Calculated properties

Compound, Symmetry, measured, Method, Result
Mo₃Ta₅, No. 123, -, EAM (force field), elastic constant C44 94.23 GPa; Poisson's ratio (Voigt–Reuss–Hill average) 0.329; longitudinal sound speed in the polycrystalline material 4.675 km/s; aggregate shear-wave velocity VS 2.361 km/s; Debye temperature (elastic) 306.3 K
geikielite (magnesium metatitanate), No. 148, "longitudinal speed of sound = 8.38 km/s (ilmenite structure, polycrystal), transverse speed of sound = 4.49 km/s (ilmenite structure, polycrystal), Debye temperature = 687 K (from elastic constants, from the density and sound velocities measured by Liebermann)", PBEsol, elastic constant C44 80.42 GPa; Poisson's ratio (Voigt–Reuss–Hill average) 0.281; longitudinal sound speed in the polycrystalline material 8.637 km/s; aggregate shear-wave velocity VS 4.770 km/s; Debye temperature (elastic) 729.5 K
Ni₇Ge, No. 187, -, PET-OMat-S (machine-learned potential), elastic constant C44 48.89 GPa; Poisson's ratio (Voigt–Reuss–Hill average) 0.349
Sn₃Pd₃Mg₂, No. 193, -, SevenNet-0 (machine-learned potential), elastic constant C44 13.23 GPa; Poisson's ratio (Voigt–Reuss–Hill average) 0.396; longitudinal sound speed in the polycrystalline material 3.852 km/s; aggregate shear-wave velocity VS 1.601 km/s; Debye temperature (elastic) 198.6 K